| crystal | space group | system | observed | theory | remark | result |
|---|---|---|---|---|---|---|
| TaPt2 | Cmcm | +1.5% uniaxial strain along [100] | - | DFT-r2SCAN | - | lowest zone-center optical phonon frequency (negative if imaginary) 48.76 cm⁻¹ |
| B11 AuTi | - | - | AuTi (Pm-3m): volume = 17.23 Å³/atom (diffraction) | MACE-MPA-0 (machine-learned potential) | - | average volume per atom 17 Å³/atom |
| Al$_{2}$CaSeTe$_{3}$ | P1, #1 | - | - | DFT (LDA) | doubtful: it includes the strain energy of another functional's geometry | E$_{form}$ -0.8 eV per atom |
| BGa$_{2}$P$_{3}$ | I-4m2, #119 | - | - | PET-OMAD-S (machine-learned potential) | - | average volume per atom 17 Å³/atom |
| ordered Cd$_{2}$PtIn$_{0.5}$Al$_{0.5}$ | P-6m2, #187 | in the Mg$_{4}$Pt$_{2}$InAl lattice | - | SG4 | - | calculated band gap E$_{g}$ 0.0 eV |
| CuLuOS | R-3m, #166 | - | - | DFT-PBEsol | - | B$_{0}$ 131 GPa |
| Ir$_{2}$PdZr | P4/mmm, #123 | - | - | DFT-PBEsol | - | product of resistivity and electron mean free path, averaged over directions 9.166 10⁻¹⁶ Ω m²; (ρλ)_ab 8.360 10⁻¹⁶ Ω m²; product of resistivity and electron mean free path along the c direction 11.36 10⁻¹⁶ Ω m²; polycrystalline Poisson's ratio ν (Hill average) 0.272; speed of sound (longitudinal, polycrystalline) 5.339 km/s; shear sound speed (polycrystalline) 2.989 km/s |
| ordered ZrSn$_{0.5}$Ge$_{0.5}$O$_{4}$ | Cmmm, #65 | - | - | PET-OMAD-S (machine-learned potential) | - | average volume per atom 12 Å³/atom |
| TiZn$_{3}$ | P4/mmm, #123 | - | - | DFT (LDA) | - | calculated band gap E$_{g}$ 0.0 eV |
| ordered VS$_{1.5}$Se$_{0.5}$ | Pm, #6 | - | - | PBEsol+DMFT | - | maximum dynamically screened moment of a d shell in the paramagnetic state 0.611 μB; highest instantaneous on-site magnetic moment of the d electrons 1.877 μB; effective mass enhancement 1.585 |
| Ca$_{3}$GaO | Pm-3m, #221 | -1.6% equibiaxial strain in (001) | - | HSEsol | - | lowest zone-center optical phonon frequency (negative if imaginary) 116.1 cm⁻¹ |
| 2H-CSi | P6$_{3}$mc, #186 | - | volume = 10.34 Å³/atom (diffraction) | AM05 | - | average volume per atom 10 Å³/atom |
| HgGa4P4Se | R3m | - | - | DD-r2SCANH+SOC | - | calculated smallest valence-to-conduction band gap at the same k-point 1.633 eV |
| Cs$_{2}$F$_{4}$Sr | I4/mmm, #139 | at a pressure of 1 GPa | - | HSE06+BSE | - | binding energy E$_{b}$ of the lowest-energy direct exciton 1.345 eV; E$_{opt}$ (first bright exciton) 6.392 eV; refractive index at λ = 589 nm from the Bethe–Salpeter equation 1.582 |
| AsPZn | Cm, #8 | - | - | DFT-PBEsol | - | lowest zone-center optical phonon frequency (negative if imaginary) 81.36 cm⁻¹ |
| Ge$_{3}$O$_{8}$Ti | Pmmm, #47 | - | - | PET-OMAD-S (machine-learned potential) | - | G$_{H}$ 116.8 GPa; E$_{VRH}$ 298.2 GPa; polycrystalline Poisson's ratio ν (Hill average) 0.276; speed of sound (longitudinal, polycrystalline) 8.188 km/s; shear sound speed (polycrystalline) 4.553 km/s; θ$_{D}$^el 708.6 K |
| Co$_{2}$FeGa | Fm-3m, #225 | - | volume = 11.80 Å³/atom (diffraction) | PET-OMat-S (machine-learned potential) | - | average volume per atom 12 Å³/atom |
| NiSiV | C2/m, #12 | in the TaNiSi lattice | - | DFT-PBEsol | - | near-Fermi-level density of states (DOS, window half-width ≈ 0.2 eV) 0.827 states/eV per atom; free-carrier plasma energy averaged over all directions 2.907 eV; product of resistivity and electron mean free path, averaged over directions 14.40 10⁻¹⁶ Ω m² |
| Ni$_{5}$Re | Cmmm, #65 | - | - | OFR2 | - | calculated band gap E$_{g}$ 0.0 eV |
| CGe$_{3}$Si$_{2}$ | I-4m2, #119 | at a pressure of 2.5 GPa | - | BEEF-vdW | - | near-Fermi-level density of states (DOS, window half-width ≈ 0.2 eV) 0.033 states/eV per atom |
| Mo$_{4}$TaTiW$_{2}$ | R-3m, #166 | - | - | DFT-PBEsol | - | near-Fermi-level density of states (DOS, window half-width ≈ 0.2 eV) 0.589 states/eV per atom; G$_{H}$ 104.6 GPa; E$_{VRH}$ 276.9 GPa; elastic stiffness constant C$_{11}$ 394.2 GPa; elastic stiffness constant C$_{12}$ 186.8 GPa; elastic stiffness constant C$_{13}$ 202.1 GPa |
| Fr2Au6SeS3 | Cm | - | - | DFT-PBEsol | - | mean Se–neighbor distance (3 nearest neighbors) 2.441 Å; mean S–neighbor distance (3 nearest neighbors) 2.319 Å |
| HgMn$_{4}$STe$_{4}$ | R3m, #160 | in the Mg$_{4}$HgSTe$_{4}$ lattice | - | DFT-PBEsol | - | magnetic moment per atom 2.0 Bohr magnetons per atom |
| ordered Ge$_{0.125}$Si$_{0.875}$ | P-4m2, #115 | uniaxially strained by -4.5% along [001], zero transverse strain | - | DFT-HSE06 | - | calculated band gap E$_{g}$ 0.5 eV |
| Ba$_{2}$LaO$_{6}$Ru | R-3, #148 | uniaxially strained by -2% along [11-20] | - | DFT-HSE06 | not the ground state | lowest zone-center optical phonon frequency (negative if imaginary) 55.11 cm⁻¹ |
| AcNaSe$_{2}$Sr$_{2}$Te$_{2}$ | P2/m, #10 | uniaxially strained by +3% along [010] | - | DFT-PBEsol | - | E$_{strain}$ 5.105 meV per atom; uniaxial stress σ (positive in tension) 1.674 GPa |
| B11 AgTi | - | - | - | DFT-PBEsol | without LO-TO splitting | highest-frequency Γ mode without LO–TO splitting 307 cm⁻¹ |
| Ba4Ca2HfO8 | I4/mmm | - | - | DFT-PBEsol | - | hole effective mass (harmonic mean over directions) 0.872 m_e; maximum zone-centre phonon frequency ω$_{max}$ of the modelled cell 569.6 cm⁻¹ |
| Ca2AlSi | Amm2 | on the lattice of Ca2GaSi | - | DFT-r2SCAN | - | electrical resistivity at 300 K 35 μΩ-cm |
| CSi$_{3}$ | C2/m, #12 | (001) plane strained biaxially by +1.5%, remaining dimensions unchanged | - | DFT (LDA) | - | calculated band gap E$_{g}$ 0.0 eV |
| Al$_{2}$CuTa | P4/mmm, #123 | - | - | DFT-HSE06 | - | calculated band gap E$_{g}$ 0.0 eV |
| AlBP$_{2}$ | R3m, #160 | at a pressure of 6 GPa | - | DFT-r2SCAN | - | lowest zone-center optical phonon frequency (negative if imaginary) 137.6 cm⁻¹ |